cubic perovskite BaZrO3, +1.5% [001] uniaxial strain by r2SCAN => volume 15 Å³ per atom [observed: unstrained BaZrO3 (Pm-3m): volume 14.73 Å³/atom (diffraction)]
delta-MoN (#186) by PBEsol => density of states within about 0.4 eV of the Fermi level 0.399 states/eV per atom
B3 AlP, -4.5% [110] uniaxial strain by LDA => volume 20 Å³ per atom
cubic BaSnO3 by PBE0@PBE => computed band gap 3.3 eV [observed: band gap 3.1 eV (perovskite)]